Simulation summary

crystal; symmetry; system; functional; calculated Eg (direct) [eV]; measured
GeC; No. 160; with the lattice vectors of SiC; PBEsol+D3(BJ); 3.639; -
In7P4As3; No. 160; -; GW (G0W0 from r2SCAN); 0.699; -
Bi4S3Te3; No. 160; -; HSE06; 0.723; Bi2Te1.5S1.5 (alloy, R-3m): band gap = 0.2 eV (ARPES at 10-80 K)
HgPbSTe; R3m; -; WC; 0.415; -